{"formula": "CuAlCr2S6", "sg": "R3", "xc": "PBE", "remark": "doubtful: it includes the strain energy of another functional's geometry", "formation energy per atom [eV atom⁻¹]": -0.58}
{"formula": "ordered Zr0.25Hf0.75O2", "sg": "Cm", "xc": "SevenNet-l3i5 (machine-learned potential)", "formation energy per atom [eV atom⁻¹]": -3.50}
{"formula": "PbMgS2", "sg": "P3m1", "xc": "LDA", "formation energy per atom [eV atom⁻¹]": -0.91}
{"formula": "PtNiSi", "sg": "F-43m", "xc": "LDA", "formation energy per atom [eV atom⁻¹]": -0.22}
{"formula": "Ag2Hg", "sg": "P6/mmm", "xc": "MACE-MPA-0 (machine-learned potential)", "formation energy per atom [eV atom⁻¹]": 0.10}
{"formula": "Mo2S3Se", "sg": "Cm", "xc": "r2SCAN+rVV10", "remark": "doubtful: it includes the strain energy of another functional's geometry", "formation energy per atom [eV atom⁻¹]": -0.97}
{"formula": "RbKCd2F6", "sg": "Fm-3m", "xc": "SevenNet-l3i5 (machine-learned potential)", "formation energy per atom [eV atom⁻¹]": -2.49}
{"formula": "InB5N6", "sg": "Amm2", "xc": "PET-OMat-S (machine-learned potential)", "remark": "doubtful: it includes the strain energy of another functional's geometry", "formation energy per atom [eV atom⁻¹]": -0.56}
{"formula": "tetragonal K2SnCl6", "xc": "PBEsol", "formation energy per atom [eV atom⁻¹]": -1.54, "experiment": "K2SnCl6 (Fm-3m): formation enthalpy -1518 kJ/mol (single crystal, 298 K)"}
{"formula": "ZrHfO4", "sg": "P-4m2", "xc": "PW91", "formation energy per atom [eV atom⁻¹]": -3.57}
{"formula": "Gd2O3", "sg": "Ia-3", "xc": "PBEsol", "formation energy per atom [eV atom⁻¹]": -3.54, "experiment": "formation enthalpy -1819.6 kJ/mol, or -3.7718 eV/atom (298.15 K)"}
{"formula": "orthorhombic KNbO3", "xc": "PBEsol", "formation energy per atom [eV atom⁻¹]": -2.65, "experiment": "formation enthalpy -1336 kJ/mol (orthorhombic perovskite, powder, 298 K, oxide melt solution calorimetry with thermochemical cycle)"}
{"formula": "Pt2SSe3", "sg": "P3m1", "xc": "rev-vdW-DF2", "formation energy per atom [eV atom⁻¹]": -0.39}
{"formula": "CsTlBrF2", "sg": "Imm2", "xc": "PET-MAD-S 1.6 (machine-learned potential)", "formation energy per atom [eV atom⁻¹]": -2.09}
{"formula": "Mg4SSe2Te", "sg": "P3m1", "xc": "PET-OMAD-S (machine-learned potential)", "formation energy per atom [eV atom⁻¹]": -1.14}
{"formula": "AuHgSn8", "sg": "C222", "xc": "vdW-DF2", "formation energy per atom [eV atom⁻¹]": 0.05}